Compound; Space group; observed; Functional; Atomic volume [Å³/atom]
MgAg2SiS4; P-42m; -; PET-OMAD-S (machine-learned potential); 21.1
orthorhombic Pb3O4 (lead oxide); Pbam; Pb3O4 (P42/mbc): volume 18.20 Å³/atom (293 K, diffraction); PBEsol; 16.6